Zr5Si in R32; GGA-PBEsol; volume: 20.6 Å³ per atom
ordered YSc$_{0.5}$In$_{0.5}$N$_{2}$ in P4mm; SCAN; volume: 13.4 Å³ per atom
Li2ReBr2Cl4 in P-1; rVV10 (remark: not the ground state); volume: 23.0 Å³ per atom
ordered In$_{0.5}$Al$_{0.5}$N in P3m1, at 2 GPa; OFR2; volume: 12.8 Å³ per atom
LuScB$_{4}$ in Pmmm; HISS; volume: 10.5 Å³ per atom
chalcopyrite CuAlTe$_{2}$; PET-OMAD-S (machine-learned potential); volume: 27.0 Å³ per atom
ordered Sc$_{0.5}$Al$_{0.5}$N in P3m1, at 2.5 GPa; r²SCAN; volume: 12.2 Å³ per atom
Cu2PS4 in I-42m; GGA-PBEsol; volume: 18.6 Å³ per atom
monoclinic NiP2 in C2/c; PET-OMat-S (machine-learned potential); volume: 14.9 Å³ per atom [experiment: volume 14.50 Å³/atom (diffraction)]
Zn$_{3}$MoN$_{4}$ in Pmn2$_{1}$; GGA-PBEsol; volume: 12.0 Å³ per atom [experiment: volume 12.33 Å³/atom (295 K, diffraction)]
HfFe$_{4}$Au in F$\bar{4}$3m; r²SCAN; volume: 14.0 Å³ per atom
ZrPt2S2Se4 in P3m1; vdW-DF; volume: 24.7 Å³ per atom
Ba$_{2}$AuAs in Fm$\bar{3}$m; PET-OMat-S (machine-learned potential); volume: 32.8 Å³ per atom
Sc3Bi2AgSe8 in R3m; GGA-PBEsol; volume: 26.7 Å³ per atom
IrCu$_{4}$Al$_{3}$ in P3m1; OFR2; volume: 13.2 Å³ per atom
SrAg$_{2}$In in F$\bar{4}$3m; rSCAN; volume: 24.2 Å³ per atom
Zn in R$\bar{3}$m; PET-OMAD-S (machine-learned potential); volume: 14.2 Å³ per atom [experiment: Zn (P63/mmc): volume 15.21 Å³/atom (diffraction)]
Cd$_{2}$In$_{2}$O$_{5}$ in R3m; MACE-MPA-0 (machine-learned potential); volume: 15.3 Å³ per atom
Sn5GeSi3C3 in Cm, +1% biaxial strain in the (010) plane; r²SCAN; volume: 20.9 Å³ per atom
B$_{2}$NP in P$\bar{4}$m2, +2.4% (110) biaxial strain; vdW-DF2; volume: 9.4 Å³ per atom
Sr$_{2}$HfO$_{4}$ in Pbam, -1.5% (001) biaxial strain; vdW-DF3-opt1; volume: 14.3 Å³ per atom
TiRuAl2 in F-43m, -1.2% biaxial strain in the (001) plane; GGA-PBEsol; volume: 14.1 Å³ per atom
Sn$_{2}$PtS$_{3}$Se$_{3}$ in P3m1, at 2 GPa; BEEF-vdW; volume: 23.0 Å³ per atom
Ti$_{4}$IrAg in P4/mmm, at 2 GPa; HSE; volume: 16.0 Å³ per atom
Zr3NbN4 in I4/mmm; r2SCAN+SOC; volume: 11.7 Å³ per atom
Ba$_{2}$Ag$_{2}$SeTeF$_{2}$ in P4mm; r²SCAN; volume: 23.8 Å³ per atom
Ta$_{5}$TiCN$_{5}$ in P3m1; GGA-PBEsol; volume: 10.6 Å³ per atom
body-centered cubic Li, ε_[001] = -2.4%, uniaxial; HSE; volume: 20.7 Å³ per atom [experiment: unstrained Li (Im-3m): volume 21.61 Å³/atom (293 K, diffraction)]
BaSrHgAs$_{2}$ in Cmc2$_{1}$; r²SCAN; volume: 30.5 Å³ per atom
Ti3RhMn2 in P4/mmm; GGA-PBEsol; volume: 13.2 Å³ per atom
Ba2Ir2Zn in R-3m; r²SCAN; volume: 33.5 Å³ per atom
chalcopyrite AgAlS$_{2}$ in I$\bar{4}$2d, ε_[001] = +1%, uniaxial; PET-OMAD-S (machine-learned potential); volume: 20.7 Å³ per atom [experiment: unstrained AgAlS2 (I-42d): volume 20.80 Å³/atom (diffraction)]